Calculated properties

| compound | space group | case | method | remark | highest zone-center phonon frequency [cm⁻¹] | lab value |
|---|---|---|---|---|---|---|
| Mg3SeTe2 | P-3m1 | - | PET-OMat-S (machine-learned potential) | without LO-TO splitting | 281 | - |
| LiAgGa2 | Fm-3m | - | PBEsol | without LO-TO splitting | 298 | - |
| SiGe3 | P-6m2 | +2% uniaxial strain along [1-100], other dimensions held | GFN1-xTB (tight binding) | without LO-TO splitting | 356 | - |
| wurtzite BP | P63mc | - | LDA | without LO-TO splitting | 817 | BP (zinc blende, F-43m): highest zone-centre phonon = 794 cm⁻¹ (300 K, Raman scattering) |
| Ti2CrPt | Fm-3m | - | PET-OMat-S (machine-learned potential) | without LO-TO splitting | 268 | - |
| Ga2TeSe | - | sheet | LDA | without LO-TO splitting | 304 | - |
| Zn5SSe2Te2 | R3m | - | PBEsol | without LO-TO splitting | 307 | - |
| NiMo | Pm-3m | - | EAM (force field) | without LO-TO splitting | 232 | - |
| BaPbPI | Pmm2 | - | PET-OMAD-S (machine-learned potential) | without LO-TO splitting | 261 | - |
| 8H-ZnS | P63mc | +4.5% uniaxial strain along [0001], other dimensions held | r2SCAN | without LO-TO splitting | 319 | unstrained ZnS (F-43m): highest zone-centre phonon = 276.9 cm⁻¹ (inelastic neutron scattering at room temperature) |
| AlTaSe4 | I4_1md | - | SevenNet-0 (machine-learned potential) | without LO-TO splitting | 300 | - |
| zinc-blende GaSb | F-43m | - | PBEsol | without LO-TO splitting | 221 | highest zone-centre phonon = 225.6 cm⁻¹ (zinc blende, Raman scattering) |
| L10 TiGa | P4/mmm | +2.4% uniaxial strain along [001], other dimensions held | r2SCAN | without LO-TO splitting | 252 | - |
| rhombohedral germanium telluride | - | -2.4% biaxial strain in the (0001) plane | r2SCAN | without LO-TO splitting | 172 | unstrained GeTe (rhombohedral ferroelectric, R3m): highest zone-centre phonon = 127 cm⁻¹ (Raman scattering) |
| NaCrSe2 | R-3m | +4.5% shear strain between [0001] and [1-100] | PET-OMat-S (machine-learned potential) | without LO-TO splitting | 256 | - |
| L10 CoPt | P4/mmm | - | EAM (force field) | without LO-TO splitting | 245 | - |
| H2HfWO6 | R-3 | - | PBE | without LO-TO splitting | 1277 | - |
| hexagonal close-packed platinum | - | +4.5% biaxial strain in the (0001) plane | PBEsol | without LO-TO splitting | 186 | - |
| boron nitride | - | 2D sheet, +2.4% uniaxial strain along a shortest lattice vector | PET-MAD-S 1.6 (machine-learned potential) | without LO-TO splitting | 1208 | - |
| half-Heusler TiPtGe | F-43m | - | PET-OMat-S (machine-learned potential) | without LO-TO splitting | 234 | - |
| Pd2PtNiSi4 | Pm | - | SevenNet-0 (machine-learned potential) | without LO-TO splitting | 341 | - |
| TiGeO4 | F-43m | at 3 GPa | r2SCAN | without LO-TO splitting | 1084 | - |
| AlBNSb | P-6m2 | - | PBE+D3(BJ) | without LO-TO splitting | 932 | - |
| InAlO3 | R-3c | on the lattice of YAlO3 | PBEsol | without LO-TO splitting | 690 | - |